Calculated properties

Task: estimate the HSE12s result for ordered Sr$_{0.25}$Ca$_{1.75}$Ni [P1] (+1.5% equibiaxial strain in (100)).
Answer: density of states within about 0.4 eV of the Fermi level 0.593 states/eV per atom

Q: What does DFT-LDA give for WTa$_{3}$B$_{4}$ [P-1]?
A: The density of states within about 0.4 eV of the Fermi level is 0.284 states/eV per atom.

Q: What does HSE06 hybrid DFT give for Hf2CoIn [P4/mmm] (spins alternating (100) planes)?
A: The density of states within about 0.4 eV of the Fermi level is 0.566 states/eV per atom and the largest spin moment on one atom is 1.684 μB.

Task: estimate the DFT (PBEsol) result for Cd$_{2}$RbCsSbAs [P4mm].
Answer: density of states within about 0.4 eV of the Fermi level 0.091 states/eV per atom and energy relative to the Imm2 order 4.548 meV/atom

Task: estimate the DFT-LDA result for Ge$_{3}$Ga$_{2}$Se$_{3}$Te$_{3}$ [R3m].
Answer: density of states within about 0.4 eV of the Fermi level 0.214 states/eV per atom

Task: estimate the DFT (PBEsol) result for Ta2Pt2GeSi [Pmc21].
Answer: density of states within about 0.4 eV of the Fermi level 0.529 states/eV per atom

Q: What does DFT (PBEsol) give for GeAs$_{2}$S$_{2}$Te$_{2}$ [Pmm2] (P = 0.5 GPa) (remark: doubtful)?
A: The density of states within about 0.4 eV of the Fermi level is 0.345 states/eV per atom.

Q: What does LDA (VWN) give for Ni$_{3}$Pd$_{3}$GeSi$_{5}$ [P4mm]?
A: The density of states within about 0.4 eV of the Fermi level is 0.302 states/eV per atom.

Q: What does HISS give for USbBi [P4/nmm] (+1.2% equibiaxial strain in (001))?
A: The density of states within about 0.4 eV of the Fermi level is 0.299 states/eV per atom and the largest spin moment on one atom is 2.058 μB.

Q: What does MN15-L give for Al$_{3}$B$_{3}$Sb$_{4}$As$_{2}$ [P3m1]?
A: The density of states within about 0.4 eV of the Fermi level is 0.070 states/eV per atom.

Q: What does DFT (PBEsol) give for Ir21B6Sn2 [Fm-3m]?
A: The density of states within about 0.4 eV of the Fermi level is 0.659 states/eV per atom.

Task: estimate the LAK result for AlB2-type CrB$_{2}$ [P6/mmm] (ε = +1% along [0001], all other strain components zero).
Answer: density of states within about 0.4 eV of the Fermi level 0.439 states/eV per atom and largest spin moment on one atom 2.270 μB
Experiment gives unstrained CrB2 (hexagonal C32 (AlB2-type), P6/mmm) an ordered moment of 0.5 μB (single crystal, for Cr, neutron scattering).